Calculated properties

hexagonal AgAsY (P-6m2, No. 187); HSE; computed band gap: 0.0 eV
hexagonal Cu2La2PSb (P-6m2, No. 187), in the La2Pt2SbP lattice; r²SCAN; mean distance to the nearest neighbour: 2.774 Å; mean distance from the Cu site to its 3 nearest neighbours: 2.548 Å
monoclinic BaO6SrTeZn (Cm, No. 8); r²SCAN; volume: 13 Å³ per atom
monoclinic Al2AsGaN2 (P2_1, No. 4); PET-OMAD-S (machine-learned potential); bulk modulus: 136 GPa
cubic MnPtRhSn (F-43m, No. 216); GGA-PBEsol; computed band gap: 0.0 eV
orthorhombic Au8BaLa2Sr (Immm, No. 71); HSE; volume: 26 Å³ per atom
Ag3SbTe3 (R3c); GGA-PBEsol (remark: doubtful); mean electronic relative permittivity: 19.45; long-wavelength refractive index (mean over directions): 4.410
4H-S2Sn, (0001) biaxial strain, ε = +1.5%; rev-vdW-DF2; energy relative to the unstrained cell: 4.227 meV/atom; mean in-plane stress, positive in tension: 2.015 GPa
rhombohedral Nb3O8W (R3m, No. 160); PET-OMat-S (machine-learned potential) (remark: doubtful: it includes the strain energy of another functional's geometry); energy of mixing from NbO2 and WO2 in the R3m structure: -29.38 meV/atom
orthorhombic In2RhY (Cmcm, No. 63), (100) biaxial strain, ε = +0.8%; v2-sregTM; density of states within about 0.2 eV of the Fermi level: 0.571 states/eV per atom
monoclinic HfO8Zr3 (P2/m, No. 10); r2SCAN+D3(BJ); formation energy: -3.7 eV per atom
trigonal PtS2Se2Sn (P3m1, No. 156); r2SCAN+D3(BJ); computed smallest direct gap: 1.429 eV
NbIrZn (P-6m2); vdW-DF3-opt1; volume: 15 Å³ per atom
monoclinic BaCs2Sn2Te4 (C2/m, No. 12); r2SCAN+SOC; hole mass (harmonic mean over directions): 0.683 m_e
rhombohedral DyNaS2 (R-3m, No. 166), (11-20) biaxial strain, ε = -2%; MACE-MPA-0 (machine-learned potential); energy relative to the unstrained cell: 5.256 meV/atom; mean in-plane stress, positive in tension: -1.863 GPa
monoclinic Ag4NiSn (C2/m, No. 12); HSEsol; computed band gap: 0.0 eV
beta-BW (Cmcm, No. 63), uniaxial [010] strain of -1.2%; GGA-PBEsol; density of states within about 0.2 eV of the Fermi level: 0.388 states/eV per atom; mean Fermi velocity: 6.800 10⁵ m/s; energy relative to the unstrained cell: 1.811 meV/atom; uniaxial stress, positive in tension: -4.911 GPa
CuAl3 (Pm-3m), on the lattice of TiAl3; r²SCAN; phonon-limited resistivity at 300 K: 6 μΩ cm
W3TiSi8 (P4/mmm); GGA-PBEsol; computed band gap: 0.0 eV
monoclinic Ag2Ge3La2Mg2Si (C2, No. 5); GGA-PBEsol; computed band gap: 0.0 eV
tetragonal Ag2PbS4Zn (I-4, No. 82), (001) biaxial strain, ε = -1%; r²SCAN (remark: without LO-TO splitting); highest zone-center phonon: 298 cm⁻¹
hexagonal Ag5In (P-62m, No. 189); GGA-PBEsol; formation energy: -0.1 eV per atom
rhombohedral N3WY (R3c, No. 161), at a pressure of 10 GPa; r²SCAN; static dielectric constant: 74
double perovskite Ba2O6SbSc; DSH; computed band gap: 6.8 eV; vs measured: band gap = 4.2 eV (powder, diffuse reflectance)